Benchmark for C10H8O4N6 (P-1)

Volume. Calculations give 10.1 Å³/atom with r2SCAN+rVV10. In the lab it is 10.57 Å³/atom (100 K, diffraction).